DFT results

| compound | symmetry | case | functional | result | experiment |
|---|---|---|---|---|---|
| L12 Al₃Pu | - | - | DFT-r2SCAN | calculated band-gap energy 0.00 eV | - |
| (101̄0) GaVTiN surface | P6₃mc | - | DFT-r2SCAN | surface energy 1.65 J/m² | - |
| rock-salt CaTe | - | - | Boltzmann equation in r2SCAN+rVV10 | r2SCAN BTE coherent share of κ_lat at 300 K 0.46 %; ratio of κL in the most conductive direction to that in the least conductive at 300 K (Boltzmann transport, r²SCAN) 1.00; smallest principal value of the lattice thermal conductivity tensor at 300 K from the Boltzmann transport equation with r²SCAN 11.62 W/mK; average relative linewidth ⟨Γ/ω⟩ at 300 K from the r2SCAN phonon Boltzmann equation 1.23 %; r2SCAN BTE lattice thermal conductivity at 300 K, averaged over x, y and z 11.62 W/mK | - |
| SrLa5Bi6 | C2/m | - | r2SCAN+rVV10, with independent particles | thin-film extinction coefficient (k) at λ = 193 nm 2.23; film n at 193 nm 1.23 | - |
| Li₄Fe(As₃O₉)₂·4H₂O | P1̄ | - | r2SCAN+U | shear modulus μ 14 GPa; E-modulus 34 GPa | - |
| SrC4O4 | I4/mcm | wavelength: 213, thickness: 1200, diameter: 40, bias: 3, gap: HSE06, bands: semilocal | AMSET (on r2SCAN's bands) | electron mobility (μe) in the PD 2.6 cm²/Vs; μp in the photodiode 1.9 cm²/Vs | - |
| Ba3Sb2S7 | C2/c | wavelength: 200, thickness: 2000, diameter: 50, bias: 3, gap: HSE06, bands: semilocal | AMSET (on r2SCAN's bands) | electron mobility (μe) in the PD 4.7 cm²/Vs; μp in the photodiode 1.6 cm²/Vs | - |
| MgTa2O6 | Pnma | - | HSE06, of the electrons alone, at long wavelengths | optical birefringence 0.161; refractive index 2.064 | MgTa2O6 (P42/mnm): refractive index 2.18 (along c, direct focusing in a polarizing microscope) |
| ordered Hf₀.₂₅Zr₀.₇₅N | R3̄m | - | DFT-PBEsol | heat of formation -1.92 eV per atom | - |
| AuPdCa₃ | P2₁/c | - | DFT-r2SCAN | volume 27.2 A^3/atom | - |
| B1 CaPo | - | temperature: 300, mass of: Po, mass: 40.0 | Boltzmann equation in r2SCAN, with Po's mass set to 40 | average lattice thermal conductivity at 300 K (BTE, r2SCAN) with the atomic mass of one element changed 12.92 W/mK; largest principal value of the r2SCAN BTE lattice thermal conductivity tensor at 300 K with the mass of one element artificially altered 12.92 W/mK; lowest directional κL at 300 K (r2SCAN, phonon BTE, mass of one element altered) 12.92 W/mK; ratio of κph along the most conductive direction to that along the least conductive at 300 K with one element assigned a different mass (Boltzmann transport, r²SCAN meta-GGA) 1.00; κ_lat (avg., isotopically pure, 300 K, r2SCAN-BTE, mass of one element modified) 13.14 W/mK; mean relative phonon linewidth at 300 K (BTE, r2SCAN, one element's mass changed) 1.14 % | - |
| (0001) Pd₂Rh₇Pr₃ surface | R3̄m | - | DFT-r2SCAN | surface energy 1.66 J/m² | - |
| InLa₂Te | Cmcm | - | DFT-r2SCAN | bulk modulus B 53 GPa | - |
| Sn₃Sr₂O₈ | P6₃mc | - | DFT-r2SCAN | calculated band-gap energy 2.57 eV | - |
| Co₅Si₂B | I4/mcm | - | DFT-r2SCAN | volume 9.9 A^3/atom | - |
| WTiB₂ | Amm2 | - | r2SCAN, from the Fermi surface | average plasma frequency ωp 3.74 eV | - |
| Ti3Zn2Ga | Cmmm | (100) surface | DFT-PBEsol | surface energy 1.91 J/m² | - |
| NbTi₃C | C2/m | - | DFT-r2SCAN | electrical resistivity of a square nanowire 8 nm wide at 300 K (r2SCAN, with any SOC correction) 117.3 μΩ·cm; τ_Drude (300 K, r2SCAN, SOC-corrected where applicable) 6.4 fs; ρph(77 K) from Ziman's formula (r2SCAN, with any SOC correction) 16.52 μΩ·cm; ωp (r2SCAN + SOC correction, if any) 2.63 eV; r2SCAN phonon-limited temperature coefficient of resistivity α at 300 K with any correction for spin-orbit coupling 0.374 % per K; r2SCAN electrical resistivity anisotropy ratio (max/min, including any SOC correction) 1.23 | - |
| ordered BeTe₀.₆Se₀.₄ | C2 | - | r2SCAN, from the elastic constants | compressional wave speed in the polycrystal 5.21 km s⁻¹; S-wave velocity VS of the polycrystalline aggregate 3.15 km s⁻¹; elastic Debye temperature 378 K | - |
| AlNaF₄ | Cmcm | - | DD-RSH-CAM | calculated band-gap energy 14.40 eV | - |
| SnTe | R3m | temperature: 300 | Boltzmann equation in PET-MAD, on a structure that the potential relaxed and DFT didn't | lattice thermal conductivity along the most conductive direction at 300 K from the Boltzmann transport equation with a machine-learned potential 2.09 W/mK; Boltzmann-transport lattice thermal conductivity κl along the poorest-conducting direction at 300 K from a machine-learned force field 1.94 W/mK; max/min LTC anisotropy at 300 K (MLIP-BTE) 1.07; direction-averaged LTC in the isotopically pure limit at 300 K (MLP-based phonon BTE) 2.06 W/mK; proportion of lattice thermal conductivity due to interband phonon tunnelling at 300 K (Boltzmann transport, machine-learned interatomic potential) 7.00 %; four-phonon scattering fraction for heat-carrying phonons at 300 K (BTE, MLIP) 34.0 % | - |
| rock-salt ZrN | Fm3̄m | - | r2SCAN, harmonic | highest phonon frequency calculated with r2SCAN 508 cm-1; lowest cell-doubling phonon frequency (r2SCAN, negative if imaginary) 157 cm-1; top-to-bottom frequency ratio of the lowest-lying gap in the r2SCAN phonon spectrum (set to 1 in the absence of a gap) 1.903 | - |
| NiTb₇I₁₂ | R3̄ | - | DFT-r2SCAN | shear modulus μ 14 GPa; E-modulus 33 GPa | - |
| ScSb₃Te₆ | R3̄m | - | r2SCAN+rVV10 | density 6.03 g/cm^3; energy relative to competing phases 8 meV per atom; atomisation energy per atom 3.21 eV per atom | - |